Calculated properties

PBEsol predicts that Fe2RbAs2 (space group I4/mmm) (remark: the magnetic order is undecided) has a net moment of 0.00 μB/atom.
G0W0@r2SCAN predicts that cubic perovskite NiAgF3 (start: r²SCAN) has a band gap by G0W0 from r2SCAN of 3.47 eV, a least direct gap within one spin by G0W0 from r2SCAN of 3.53 eV, a splitting of the conduction edge between the spins by G0W0 from r2SCAN of 0.00 eV and a splitting of the valence edge between the spins by G0W0 from r2SCAN of 0.00 eV.
r2SCAN+rVV10 gives NaBaAs (space group P-62m) an energy given off on taking up O2 of 7.03 eV per molecule and a mass that the first step takes up as O2 of 1.7 %.
Experimentally, U3CaK4O12 (Im-3m) has a volume of 15.76 Å³/atom (diffraction). r2SCAN predicts that U3CaK4O12 (space group Im-3m) has a volume of 15.9 Å³/atom.
r2SCAN+U gives iron(II) chromate (FeCrO4) (space group I-4) a calculated band gap of 0.25 eV.
r2SCAN gives Ni4Fe5Ge4 (space group P-43m) a density of 7.61 g/cm³, an energy above competing phases of 76 meV/atom, a cohesive energy of 4.52 eV/atom and a states at Fermi level of 0.33 per eV per atom.
PBE predicts that CrSeF (space group Cm) has a largest atomic moment of 2.84 μB, a magnetisation of 0.66 T and a lead of parallel spins over the best other order of 47.9 meV per magnetic atom.
HSE06 predicts that magnesium fluoride (MgF2) (space group I4/m) has a net moment of 0.00 μB/atom.
r2SCAN+U predicts that WCrCl6 (space group R3) has a volume of 25.0 Å³/atom.
r2SCAN+U gives Mn3Ba5As2F10 (space group P4mm) an energy of formation of -3.19 eV/atom.
r2SCAN gives Rb2SnAs2 (space group Ibam) a net moment of 0.00 μB/atom.
When FeCl3 (R-3) is measured, the density is 2.898 g/cm³ (298 K). r2SCAN+U predicts that FeCl3 (space group Imm2) has a density of 2.35 g/cm³.